Computed values

formula; symmetry; case; functional; average volume per atom [Å3/atom]; experimental value
alpha-quartz silica; -; biaxial ε∥ = +1%, (0001) plane; PBEsol+D3(BJ)-ATM; 12.6; unstrained SiO2 (P3121): volume = 12.62 Å³/atom (diffraction)
hexagonal HfN2Ru; P-6m2; -; GGA-PBE; 11.0; -
orthorhombic ZrSiO4 (zirconium silicate); Cmmm; -; GGA-PBE; 10.6; ZrSiO4 (I41/amd): volume = 10.99 Å³/atom (diffraction)
tetragonal Co9NbTaTi; P4mm; biaxial ε∥ = -0.8%, (100) plane; GGA-PBE; 11.7; -
orthorhombic S10Ta3V; Amm2; -; PET-OMAD-S (machine-learned potential); 27.2; -
tetragonal CuIn; P4/mmm; initial space group Cmmm; PET-OMAD-S (machine-learned potential); 16.6; -
orthorhombic BaCaIN; Pmm2; at 2 gigapascals; GGA-PBEsol; 30.6; -
PdTe2; P-3m1; +2.4% biaxial strain in the (0001) plane; CHGNet 0.3.0 (machine-learned potential); 25.8; unstrained PdTe2 (P-3m1): volume = 23.90 Å³/atom (113 K, diffraction)
tetragonal KLaO6Zr2; I-42m; biaxial ε∥ = -1.2%, (001) plane; SevenNet-l3i5 (machine-learned potential); 14.1; -
hexagonal GaNi2; P63/mmc; -; LDA; 11.1; -
orthorhombic HfMo2ScW2; Imm2; -; PET-MAD-S 1.6 (machine-learned potential); 18.2; -
BiSb; R3m; +4.5% biaxial strain in the (11-20) plane; GGA-PBE; 36.6; -
rhombohedral MgMn4O8; R-3m; -; SevenNet-l3i5 (machine-learned potential); 11.8; -
rhombohedral ordered InP0.25As0.75; R3m; at 4 gigapascals; GGA-PBEsol; 25.9; -
rhombohedral aluminium fluoride; -; -; GGA-PBEsol; 11.0; volume = 10.92 Å³/atom (diffraction)
Mo4SSe3Te4; P3m1; +1.6% biaxial strain in the (0001) plane; LDA; 22.3; -